DFT results

Calculations on Hf$_2$SnSiO$_8$ (I-4m2) with GGA-PBEsol yield a formation energy of -2.78 eV/atom.
When LiGa (Fd-3m) is measured, the formation enthalpy is -69 kJ/mol (by direct reaction calorimetry). Calculations on NaTl-type LiGa with GGA-PBEsol yield a formation energy of -0.34 eV/atom.
Calculations on BaPdO$_2$ (P4/mmm) with revTPSS (remark: doubtful: it includes the strain energy of another functional's geometry) yield a formation energy of -1.53 eV/atom.
Calculations on Ag$_9$InSn$_2$ (P-6m2) with GGA-PBE yield a formation energy of 0.06 eV/atom.
With GGA-PBE, we obtain for Hf$_3$SiO$_8$ (P-43m) a formation energy of -3.31 eV/atom.
Calculations on WSnS$_2$Se$_2$ (P-6m2) with DFT-LDA (remark: doubtful: it includes the strain energy of another functional's geometry) yield a formation energy of -0.39 eV/atom.
Calculations on ZrTa$_7$Si$_8$ (Pmmm) with r²SCAN yield a formation energy of -0.25 eV/atom.
With GGA-PBEsol, we obtain for YHg (Pm-3m) a formation energy of -0.61 eV/atom.